Calculated properties

## TiSi3O8 (P3m1)
PBE results
density ρ: 1.893 g/cm³
⟨d_NN⟩: 1.636 Å
lattice constant a: 5.404 Å
unit-cell edge length c: 9.019 Å
⟨d_NN⟩ (Ti site, 4-fold coordination): 1.791 Å

## aluminium nitride (AlN), at 12 GPa
r2SCAN+D4 results
theoretical band gap: 5.40 eV
lab value: AlN (wurtzite, P63mc) at ambient pressure: band gap = 6.2 eV (298 K)

## ordered SnS1.5Se0.5 (Cm), +2.4% biaxial strain parallel to (100)
PBE+D3(BJ) results
orientationally averaged effective hole mass (harmonic average): 0.648 m_e
total energy per atom referenced to zero strain: 10.78 meV/atom
avg. in-plane stress (+ = tension): 2.995 GPa

## Ag6InSn (P4/mmm), under biaxial strain of +3% in the (001) plane, other dimensions fixed
LDA results
avg. in-plane stress (+ = tension): 6.356 GPa

## Hf2ZrNi3Si3 (P21/m)
PBE results
heat of formation: -0.89 eV per atom

## Pt3Al4 (C2/m)
PBEsol results
DOS within ~0.2 eV of E_F: 0.213 states/eV per atom

## LiAgF2 (Pmn21)
SevenNet-0 (machine-learned potential) results
V/N: 13.7 Å³/atom

## TaCu5 (R-3c)
PBE results
DOS within ~0.4 eV of E_F: 0.506 states/eV per atom

## CaTaSbO6 (F-43m)
PBEsol results
heat of formation: -2.36 eV per atom

## elemental sulfur (S) (P3221)
r2SCAN+D3(BJ) results
electron effective mass: 1.33 m_e

## LiV2O4 (Fd-3m), Fd-3m symmetry before optimization
r2SCAN results
magnetic moment per atom: 0.43 Bohr magnetons per atom

## TiCrCSi (R3m), uniaxial strain ∥ [0001]: -3%
MACE-MPA-0 (machine-learned potential) results
total energy per atom referenced to zero strain: 8.361 meV/atom
uniaxial stress σ (positive in tension): -7.176 GPa

## ordered SnS1.25Se0.75 (Cm), uniaxial strain ∥ [010]: +3%
PET-OMAD-S+D3(BJ) (machine-learned potential) results
V/N: 22.1 Å³/atom

## VMo3C2 (Pc)
PET-OMAD-S (machine-learned potential) results
remark: without LO-TO splitting
highest phonon wavenumber at q = 0 (without LO–TO splitting): 724 cm⁻¹

## BaPbZr2O6 (Pmm2), +3% biaxial strain in the (001) plane
vdW-DF results
remark: doubtful
electron effective mass: 0.90 m_e

## ordered GaSe0.5S0.5 (P63mc), uniaxial strain ∥ [1-100]: +2%
HSE06@PBE results
theoretical band gap: 1.79 eV

## L12 Ni3Pt (Pm-3m)
PBEsol results
DOS within ~0.2 eV of E_F: 1.609 states/eV per atom
Fermi velocity averaged over the Fermi surface: 2.583 10⁵ m/s
spin polarisation in the vicinity of the Fermi level: -62.65 %
largest local spin magnetic moment μ_spin: 0.724 μB

## RuCo3Si8 (Cmmm)
PBEsol results
lattice constant a: 7.604 Å
b lattice parameter: 10.99 Å
unit-cell edge length c: 3.779 Å
density ρ: 5.287 g/cm³
⟨d_NN⟩: 2.311 Å

## GaAl3As4 (Amm2), +1.2% biaxial strain in the (100) plane
PBEsol results
lattice constant a: 3.990 Å
b lattice parameter: 8.127 Å
unit-cell edge length c: 11.48 Å
density ρ: 4.019 g/cm³
⟨d_NN⟩: 2.466 Å
minimum first-shell coordination distance d_min of As: 2.465 Å

## AlBP2 (P3m1), +1% biaxial strain parallel to (0001)
PBE results
electron effective mass: 0.42 m_e

## Sr2Pb2O3S (Fmm2)
HSE06@PBE results
theoretical band gap: 1.28 eV

## Ti (Im-3m)
LDA results
V/N: 15.9 Å³/atom
lab value: volume = 17.68 Å³/atom (298 K, diffraction)

## InGaAl2N4 (Pm), +0.75% uniaxial strain along [100]
PBEsol results
total energy per atom referenced to zero strain: 0.594 meV/atom
uniaxial stress σ (positive in tension): 2.259 GPa

## CsRbPbCl6 (F-43m)
SevenNet-0 (machine-learned potential) results
longitudinal acoustic velocity (polycrystalline average): 1.885 km/s
shear sound speed (polycrystalline): 0.923 km/s
Debye temperature from elastic constants: 95.13 K

## ScGa2In3N6 (C2/m), uniaxial strain ∥ [001]: +3%
r2SCAN results
lattice constant a: 5.533 Å
b lattice parameter: 9.462 Å
unit-cell edge length c: 5.683 Å
density ρ: 7.311 g/cm³
⟨d_NN⟩: 2.193 Å
minimum first-shell coordination distance d_min of Ga: 2.155 Å

## orthorhombic platinum monosilicide (Pnma), -2.25% biaxial strain parallel to (010)
PBEsol results
V/N: 14.6 Å³/atom
lab value: unstrained PtSi (Pnma): volume = 14.79 Å³/atom (diffraction)

## TaV5N6 (P-6m2)
PBE results
theoretical band gap: 0.00 eV

## TaW2MoS8 (Pmm2)
rev-vdW-DF2 results
remark: doubtful: it includes the strain energy of another functional's geometry
heat of formation: -1.08 eV per atom

## MgTe (Fm-3m), started as P3221
PET-OMat-S (machine-learned potential) results
E − E_ZB: 63.47 meV/atom

## BaEu3F4Cl4 (P4mm)
PBE+U results
lattice constant a: 4.235 Å
unit-cell edge length c: 14.25 Å

## Co2NiCu (I4/mmm)
SCAN results
magnetic moment per atom: 1.07 Bohr magnetons per atom

## Li4ScNbN4 (P2/m), uniaxial strain ∥ [100]: -1%
PBE results
electron effective mass: 0.59 m_e